Calculations on a tetragonal MgF2 (101)/tetragonal FeF2 (101) stack with r2SCAN+rVV10 with HSE06 band edges yield a valence band discontinuity ΔEv (positive if higher in MgF2) of -4.62 eV and a conduction band discontinuity ΔEc (positive if higher in MgF2) of 1.30 eV.

Calculations on palmierite-type Ba3Nb2O8 [R-3m] with r²SCAN yield a V/N of 17.4 Å³ per atom. Experimentally, it has a volume of 17.29 Å³/atom (diffraction).

Calculations on the junction between Cd0.5625Hg0.4375Te and CdTe, (001) orientation, at the in-plane lattice constant of CdTe with HSE06 with spin–orbit coupling yield a conduction band discontinuity ΔEc (positive if higher in CdTe) of 0.526 eV, a valence band discontinuity ΔEv (positive if higher in Cd0.5625Hg0.4375Te) of 0.225 eV, a computed band gap of Cd0.5625Hg0.4375Te of 0.516 eV and a computed band gap of CdTe of 1.27 eV.

With r2SCAN+rVV10, we obtain for the CuAu (101)/Ta-ended TaN (10−11) (tungsten carbide structure) interface a work of separation (WoS) of 3.70 J m-2, an interfacial work of adhesion (bounded above by 2γ of the metal) of 2.81 J m-2, a Young contact angle θY of 0 degrees and an interfacial distance of 2.31 Å.

With r2SCAN+rVV10 with HSE06 band edges, we obtain for a cubic LiZnP (110)/cubic ThO2 (110) stack a valence band discontinuity ΔEv (positive if higher in LiZnP) of 3.41 eV and a conduction band discontinuity ΔEc (positive if higher in LiZnP) of -0.769 eV.

With r2SCAN+rVV10, we obtain for rhombohedral Bi2Te2Se (0001)/orthorhombic MoO3 (100) a work of interfacial separation of 0.226 J m-2, a closest atomic contact across the interface of 3.28 Å and an interface dipole of -1.03 eV.

With r2SCAN+rVV10, we obtain for cubic Al (111)/orthorhombic ZnGeN2 (100) a closest atomic contact across the interface of 1.87 Å and an interface dipole of -0.510 eV.

Calculations on trigonal Te (10-10)/monoclinic As2S3 (010) with r2SCAN+rVV10 yield a work of interfacial separation of 0.355 J m-2, a closest atomic contact across the interface of 3.37 Å and an interface dipole of -0.107 eV.

Calculations on I-42m Cu2CdSiTe4(001) on F-43m InP(100), fit 2 with r2SCAN+rVV10 yield a work of interfacial separation of 1.34 J m-2, a closest atomic contact across the interface of 2.24 Å and an interface dipole of -0.600 eV.

Calculations on hexagonal AlTi4N3 (0001)/orthorhombic SiB3 (110) with r2SCAN+rVV10 yield a closest atomic contact across the interface of 2.12 Å and an interface dipole of 0.772 eV.

With r2SCAN+rVV10, we obtain for monoclinic ZrSe3 (001)/TiO2 (100) (P4_2/mnm) a work of interfacial separation of 0.239 J m-2, a closest atomic contact across the interface of 3.05 Å and an interface dipole of -0.308 eV.

With r2SCAN+rVV10, we obtain for hexagonal AlN (0001)B/rhombohedral Ca2Pt3O8 (0001), fit 2 a work of interfacial separation of 2.70 J m-2, a closest atomic contact across the interface of 2.01 Å and an interface dipole of 2.82 eV.

With HSE06 with spin–orbit coupling, we obtain for the junction between Ge and Si0.1875Ge0.6875Sn0.125, (110) orientation, at the in-plane lattice constant of Ge a conduction band discontinuity ΔEc (positive if higher in Si0.1875Ge0.6875Sn0.125) of -0.0304 eV, a valence band discontinuity ΔEv (positive if higher in Ge) of -0.0820 eV, a computed band gap of Ge of 0.716 eV and a computed band gap of Si0.1875Ge0.6875Sn0.125 of 0.604 eV.

With r2SCAN+rVV10, we obtain for tetragonal MoO2 (100)/orthorhombic Pt3Ge2 (001) a work of interfacial separation of 0.812 J m-2, a closest atomic contact across the interface of 1.84 Å and a ΔΦ (MoO2 relative to Pt3Ge2) of 0.382 eV.

With r2SCAN+rVV10, we obtain for cubic ScAl3 (111)/cubic CoSi2 (111) a work of interfacial separation of 2.68 J m-2, a closest atomic contact across the interface of 2.47 Å and a ΔΦ (ScAl3 relative to CoSi2) of -0.840 eV.

With r2SCAN+rVV10, we obtain for cubic Ag (111)/monoclinic Ta2O5 (100) (remark: this method failed a lab check: work of separation) a work of interfacial separation of 0.647 J m-2.